Computed values

At the HSE12s level, hexagonal SnSe (space group P-6m2) shows a calculated energy gap of 0.0 eV. Experimentally, SnSe (Pnma) has a band gap of 0.9 eV (indirect).

At the HSE06 level, orthorhombic HfVNi4Si4 (space group Cmmm) shows a calculated energy gap of 0.0 eV.

According to HSE06, monoclinic ordered SnSe0.5Te0.5 (space group Cm) (uniaxial strain ∥ [100]: -0.5%) has a calculated energy gap of 0.7 eV.

At the rev-vdW-DF2 level, rhombohedral SrBi2S4 (space group R-3m) (in the CaBi2S4 lattice) shows a calculated energy gap of 0.9 eV.

At the HSE06+D3(BJ) level, rhombohedral Sr3Bi2Se6 (space group R-3m) ([1-100] axis strained by +2.4%, remaining dimensions unchanged) shows a calculated energy gap of 1.2 eV.

At the B3LYP level, C4H16Cl6N2Pt (space group Immm) (-2.4% uniaxial strain along [100]) shows a calculated energy gap of 3.9 eV.

According to rSCAN, HfMn2P2 (space group I4/mmm) has a calculated energy gap of 0.0 eV.

According to HSE06, tetragonal K3In2Br5 (space group I4/mmm) has a calculated energy gap of 2.4 eV.

At the mTASK level, tetragonal Cd2Hg2ZnTe5 (space group I-4m2) shows a calculated energy gap of 1.0 eV.

At the r2SCAN+D3(BJ) level, cubic NaBa2O6Br (space group Fm-3m) shows a calculated energy gap of 1.4 eV.

According to HSE06+D3(BJ), C9H3Cl2NO2S (space group C2/c) has a calculated energy gap of 3.7 eV.

According to MS-B86bl, tetragonal Ru4Cu (space group I4/m) (sheared by +5.4% between the [100] and [001] axes) has a calculated energy gap of 0.0 eV.

At the HSE06 level, tetragonal YNbO4 (space group I41/a) (at 8 GPa) shows a calculated energy gap of 5.6 eV. Experimentally, YNbO4 (monoclinic fergusonite, C2/c) at ambient pressure has a band gap of 4.56 eV (powder, 300 K, diffuse reflectance).

According to r2SCAN, triclinic Sc2Al3SiGe (space group P-1) (+3% (001) biaxial strain) has a calculated energy gap of 0.0 eV.

At the rVV10 level, triclinic VS3 (space group P-1) shows a calculated energy gap of 0.0 eV.

According to ωB97X, trigonal HfZrSi2C4 (space group P3m1) (+1.5% (0001) biaxial strain) has a calculated energy gap of 6.1 eV.

At the PBEsol level, NaInHfF6 (space group P312) shows a calculated energy gap of 4.2 eV.

At the GW (G₀W₀@PBE) level, C10H10Cl2ZnN6O2 (space group P-1) (on the lattice of C10H10Cl2HgN6O2) shows a calculated energy gap of 5.1 eV.

According to HSE06+D3, orthorhombic C6H6N2O2 (space group Pna21) has a calculated energy gap of 3.8 eV.

At the r2SCAN level, YHfPt6 (space group Cmmm) (P4/mmm order) shows a calculated energy gap of 0.0 eV.

According to sX-LDA, trigonal HfMo2Se8 (space group P-3m1) has a calculated energy gap of 0.5 eV.

At the HISS level, trigonal RbNaRhF6 (space group P312) (remark: doubtful) shows a calculated energy gap of 3.6 eV.

According to HSE06, CdZn6Se7 (space group R3m) (+1.5% biaxial strain in the (0001) plane) has a calculated energy gap of 1.9 eV.

According to HSE06, orthorhombic Cu2SnTe3 (space group Cmc21) (remark: doubtful) has a calculated energy gap of 0.3 eV.